Computed values

Formula  Symmetry  System  Method  Result  measured
t-hafnium dioxide  -  +1.5% biaxial strain in the (110) plane  DFT (r2SCAN)  atomic volume 11 A^3/atom  unstrained HfO2 (P21/c): volume = 11.53 Å³/atom (diffraction)
TaPdCu  P-6m2  -  DFT (PBEsol)  orientationally averaged ρλ figure of merit 7.882 10⁻¹⁶ Ω m²; in-plane ρλ product 9.311 10⁻¹⁶ Ω m²; ρ0 × λ (∥ c) 6.030 10⁻¹⁶ Ω m²; Poisson's ratio (Voigt–Reuss–Hill average) 0.346; longitudinal acoustic velocity (polycrystalline average) 4.820 km/s; polycrystalline transverse sound velocity 2.339 km/s  -
TiPt2S3Se3  P3m1  -4.5% biaxial strain in the (0001) plane, other dimensions held  r²SCAN+D3(BJ)  lowest zone-center optical phonon frequency (negative if imaginary) 24.65 cm⁻¹  -
Ag2AuTeSe3Br  Cm  -  DFT (r2SCAN)  alloy formation enthalpy from the R3m parent compounds Ag3TeSe3Br and Au3TeSe3Br -6.286 meV per atom  -
MgInAlTe4  I-4  +2% uniaxial strain along [100], other dimensions held  DFT (PBEsol)  lowest zone-center optical phonon frequency (negative if imaginary) 51.44 cm⁻¹; mean high-frequency relative permittivity 8.338; static refractive index n(0) averaged over directions 2.888  -
L12 Mn3Ge  Pm-3m  -1% biaxial strain in the (001) plane  PET-OMat-S (machine-learned potential)  lowest zone-center optical phonon frequency (negative if imaginary) 197.2 cm⁻¹  -
CuAlSeS  Cc  -  DFT (PBEsol)  static εr 10  -
hafnium disilicide  P6_222  -  DFT (PBEsol)  heat of formation -0.6 eV/atom  -